Crystal & Space group & Method & Result & measured \\
\hline
Cu3Pt & I4/mmm, No. 139 & DFT-PBEsol & energy of formation -0.11 eV per atom & Cu3Pt (Pm-3m): formation enthalpy = -43.2 kJ/mol \\
delta-titanium nitride & - & DFT-PBEsol & electron-phonon coupling constant λ 0.671; electrons' mean free path at 300 K 4.365 nm & - \\